Computed values

- SnSi7C3Ge5 [R3m, no. 160], strained +2.25% in shear between [1-100] and [11-20]: OFR2 density of states within about 0.4 eV of the Fermi energy 0.105 states/eV per atom
- CoAg5 [P4/mmm]: EAM (force field) Voigt–Reuss–Hill shear modulus 37.26 GPa, Young's modulus E in the Hill approximation 100.7 GPa, c11 181.4 GPa, c12 65.39 GPa, c13 98.06 GPa, c33 130.2 GPa
- CoPtCu2Al4 [P4mm, no. 99]: HSE06 (remark: doubtful: it includes the strain energy of another functional's geometry) formation energy -0.51 eV/atom
- Heusler FeCo2Ga, -1.6% equibiaxial strain in (001): r2SCAN V/N 11.2 A^3/atom; vs measured: unstrained FeCo2Ga (Fm-3m): volume 11.80 Å³/atom (diffraction)
- AuPd2CuSn2 [P3m1, no. 156]: HSE12 V/N 16.9 A^3/atom
- Al2ZnSnN4 [Pm], on the lattice of Sc2ZnSnN4: PBEsol CBM effective mass 0.11 m0
- Mg2PN3 [Cmc2_1, no. 36], ε_[010] = -1.2%, uniaxial: PBEsol E_strain 1.020 meV atom⁻¹, uniaxial stress σ (positive in tension) -2.424 GPa
- GeH3BCl5AsSi [P2_1/m, no. 11], at p = 1 GPa: r2SCAN-L (remark: doubtful) harmonic mean of the directional hole effective masses 1.766 m0
- In4Al3P5Bi2 [R3m, no. 160]: PET-MAD-S 1.6 (machine-learned potential) formation energy -0.15 eV/atom
- Cu4Ag2PdIn3Sn2 [Pm, no. 6], ε_[001] = +2%, uniaxial: r2SCAN computed Eg 0.00 eV
- MnAlB [Cmmm, no. 65]: PBEsol+DMFT maximum dynamically screened moment of a d shell in the paramagnetic state 0.315 μB, largest instantaneous d-shell magnetic moment 1.841 μB, quasiparticle mass renormalization 1.419
- ordered CuBSTe0.5Se0.5 [C2, no. 5]: SCAN+rVV10 computed Eg 1.52 eV